Calculated properties

| crystal | symmetry | case | method | remark | result | observed |
|---|---|---|---|---|---|---|
| ScNi4Cu | F-43m | at 6 GPa | DFT (PBEsol) | - | lowest optical phonon frequency at Γ (imaginary shown as negative) 117.1 1/cm | - |
| MgAs2O6 | P-31m | -2.4% uniaxial strain along [11-20] | SevenNet-l3i5 (machine-learned potential) | without LO-TO splitting | highest-frequency Γ mode without LO–TO splitting 709 1/cm | - |
| Bi<sub>3</sub>Al<sub>3</sub>Cd<sub>2</sub>ZnS<sub>3</sub> | Cm | - | r2SCAN meta-GGA | - | formation energy from the elements -0.43 eV atom⁻¹ | - |
| Hg<sub>2</sub>Cd<sub>2</sub>S<sub>3</sub>Te | Pm | - | r2SCAN meta-GGA | - | maximum phonon frequency at Γ (simulation cell) 272.3 1/cm | - |
| Hf<sub>4</sub>Sc | I4/m | - | rev-vdW-DF2 | - | volume per atom 22.0 A^3/atom | - |
| Cu<sub>2</sub>RuTi | P4/mmm | - | DFT (PBEsol) | - | volume per atom 12.7 A^3/atom | - |
| Zn<sub>2</sub>PdMg | P4/mmm | - | HISS | - | DOS near E<sub>F</sub> (about ±0.2 eV) 0.240 states/eV per atom; average v<sub>F</sub> 12.88 10⁵ m/s | - |
| Si<sub>5</sub>C | Imm2 | pressurized to 6 GPa | DFT-LDA | - | DOS near E<sub>F</sub> (about ±0.2 eV) 0.096 states/eV per atom; polarization-averaged intraband plasma energy 1.976 eV; direction-averaged resistivity scaling figure of merit (ρ<sub>0λ</sub>) 65.17 10⁻¹⁶ Ω m² | - |
| In<sub>2</sub>TlH<sub>3</sub>F<sub>6</sub> | C2/m | - | DFT (PBEsol) | - | crystal density 4.053 g/cm^3; nearest-neighbor distance averaged over all atoms 1.548 angstrom; lattice parameter c 5.482 angstrom; angle between the a and c axes of the conventional cell 116.4 °; average distance from Tl to its 6 nearest neighbors 2.792 angstrom; average distance from In to its 6 nearest neighbors 2.743 angstrom | - |
| ScCuAg | I4mm | - | SCAN | - | computed bandgap 0.00 eV | - |
| Pb2CrO4 | I4/mmm | on the lattice of Ba2CrO4 | LDA+U | - | computed bandgap 0.00 eV | - |
| TaS2 | R-3m | - | optB86b-vdW | - | DOS near E<sub>F</sub> (about ±0.2 eV) 0.502 states/eV per atom; average v<sub>F</sub> 5.204 10⁵ m/s | - |
| MnIn | Pm-3m | - | SevenNet-0 (machine-learned potential) | not the ground state | volume per atom 18.4 A^3/atom | - |
| YRu2Zn2C | P4/mmm | - | DFT-LDA | - | computed bandgap 0.00 eV | - |
| PtTa<sub>2</sub> | I4/mcm | - | EAM (force field) | - | Voigt–Reuss–Hill shear modulus 59.57 GPa; VRH Young's modulus 162.2 GPa; elastic tensor component C<sub>11</sub> 270.6 GPa; elastic tensor component C<sub>12</sub> 195.5 GPa; elastic tensor component C<sub>13</sub> 146.7 GPa; elastic tensor component C<sub>33</sub> 248.3 GPa | - |
| Pt<sub>2</sub>CdZnMg<sub>2</sub>O<sub>8</sub> | Imm2 | uniaxially strained by +1% along [010] | mBJ | - | computed minimum direct band gap 2.410 eV | - |
| SnHgCuNaSe<sub>4</sub> | I-4 | ε<sub>biax</sub> = -1.2% in the (110) plane | DFT (PBEsol) | - | E<sub>strain</sub> 1.748 meV/atom; mean in-plane stress σ<sub>∥</sub> (positive = tensile) -0.874 GPa | - |
| AuAl | P4/nmm | - | HSEsol | - | volume per atom 16.2 A^3/atom | - |
| scheelite-type MoCaO<sub>4</sub> | I4<sub>1</sub>/a | ε<sub>biax</sub> = -2% in the (001) plane | MGGAC | - | computed bandgap 3.98 eV | unstrained MoCaO4 (tetragonal scheelite, I41/a): band gap = 3.79 eV (powder, UV-vis diffuse reflectance) |
| NbAl<sub>3</sub>O<sub>7</sub> | Cmcm | - | B3LYP | - | Debye temperature (elastic) 604.0 K | - |
| RbCs<sub>2</sub>Br<sub>3</sub>F<sub>6</sub> | C2/m | - | DFT (PBEsol) | - | crystal density 3.310 g/cm^3; nearest-neighbor distance averaged over all atoms 2.213 angstrom; lattice parameter a 8.272 angstrom; b-axis length 14.32 angstrom; lattice parameter c 6.581 angstrom; angle between the a and c axes of the conventional cell 114.8 ° | - |
| Mn<sub>3</sub>Nb<sub>2</sub>Ti | P4/mmm | - | r²SCAN-L | - | DOS near E<sub>F</sub> (about ±0.2 eV) 0.587 states/eV per atom; electron spin polarization in an energy window around E<sub>F</sub> -38.72 %; largest atomic spin magnetic moment 0.342 μ_B | - |
| Ta2Co | I4/mcm | -1% biaxial strain in the (110) plane | r2SCAN meta-GGA | - | strain perpendicular to the (110) plane 1.118 % | - |
| InZrTi | P6<sub>3</sub>/mmc | - | DFT (PBEsol) | - | bulk modulus K 111 GPa | - |